Ta2O5 (Pbam, orthorhombic); r²SCAN; calculated E_g 3.47 eV; vs lab value: Ta2O5 (Amm2): band gap = 4.0 eV (powder, diffuse reflectance)
In3PAsSb (Cm), -1.2% biaxial strain in the (100) plane; PW91; calculated E_g 0.00 eV
rutile TiO2 (P42/mnm); PBE; calculated E_g 1.83 eV; vs lab value: band gap = 3.05 eV (rutile, approximate)
AlGa2N3 (Cc, monoclinic), -1.5% strain along [100], no Poisson relaxation; PBE0@PBE; calculated E_g 4.55 eV; vs lab value: AlGa2N3 (alloy, P63mc): band gap = 4.09 eV (film, photoluminescence peak)
α-Ge3N4, P = 16 GPa; HSE06@PBE; calculated E_g 4.54 eV
Ca2TiSnO6 (I4/m, tetragonal), P = 8 GPa; WC; calculated E_g 3.45 eV
Sb2Se3, 2D slab; PW91; calculated E_g 0.80 eV
AgGaS2 (R3m, rhombohedral); PBE+D3(BJ); calculated E_g 0.70 eV; vs lab value: AgGaS2 (I-42d): band gap = 2.67 eV (powder, UV-visible diffuse reflectance)
ordered SnTe0.5Se0.5 (Pmc21, orthorhombic); HSE06; calculated E_g 0.84 eV
rock-salt MgSe (Fm-3m, cubic); GW (G₀W₀@PBE); calculated E_g 2.95 eV; vs lab value: MgSe (zinc blende, F-43m): band gap = 4.05 eV (300 K)
LuCuSn (P63mc, hexagonal), +1.6% biaxial strain in (10-10), no Poisson relaxation; PBE; calculated E_g 0.00 eV
ZnSnO2 (P4mm, tetragonal); HSE06@PBE; calculated E_g 2.23 eV
TiSiO4 (P2, monoclinic), -0.5% isotropic strain within the (001) plane; HSE06; calculated E_g 5.80 eV
ScAuO2 (R-3m, rhombohedral), P = 10 GPa; PBE0; calculated E_g 3.09 eV
In2CuBi (Fm-3m, cubic), P = 8 GPa; PBEsol; calculated E_g 0.00 eV
3C-SiC (F-43m, cubic), +3% isotropic strain within the (111) plane; PBE; calculated E_g 1.22 eV; vs lab value: unstrained SiC (3C, F-43m): band gap = 2.23 eV (300 K)
Tl2MnGeTe4 (I-42m, tetragonal), -2.4% isotropic strain within the (001) plane; RPBE; calculated E_g 0.00 eV
TaNb6N7 (R-3, rhombohedral); optB88-vdW; calculated E_g 0.00 eV
Al4P3As (P-4m2), +0.75% biaxial strain in the (001) plane; HSE06@PBE; calculated E_g 2.17 eV
Ga2AlP3 (I-4m2), -2.4% biaxial strain in the (001) plane, other dimensions held; HSE06@PBE; calculated E_g 2.14 eV
SbGaAs2 (Cm, monoclinic); SCAN; calculated E_g 0.00 eV
HgSc2S4 (P-42m, tetragonal); LDA; calculated E_g 1.38 eV
MgHg2Te3 (I-4m2), -1.6% uniaxial strain along [110]; r²SCAN; calculated E_g 0.44 eV
NaAsF4 (R-3m, rhombohedral); LDA; calculated E_g 4.00 eV